Computed values

α-Sr2VO4 in I4/mmm / PET-OMat-S (machine-learned potential) / atomic volume 13.9 Å³ per atom; vs experiment: volume 13.22 Å³/atom (diffraction)
orthorhombic Cd3 Se1 Te2 in Imm2, (010)-plane biaxial strain: -0.75% / bond-order (force field) / atomic volume 31.5 Å³ per atom
monoclinic Mo2 Re1 S8 Ta1 in P2/m, pressurized to 1.5 GPa / r2SCAN+D3(BJ) / atomic volume 17.6 Å³ per atom
orthorhombic Ge1 Nb1 Si1 W1 in Pmm2 / PET-OMAD-S (machine-learned potential) / atomic volume 15.7 Å³ per atom
SrRu2FeSn6 in Cmcm / PBE / atomic volume 23.1 Å³ per atom
monoclinic Al2 Ga1 In1 O6 in Cm, (001)-plane biaxial strain: -1% / MACE-MPA-0 (machine-learned potential) / atomic volume 10.8 Å³ per atom
hexagonal niobium diboride / PBE / atomic volume 9.3 Å³ per atom
orthorhombic Ag2 In1 in Amm2 / PET-OMat-S (machine-learned potential) / atomic volume 19.8 Å³ per atom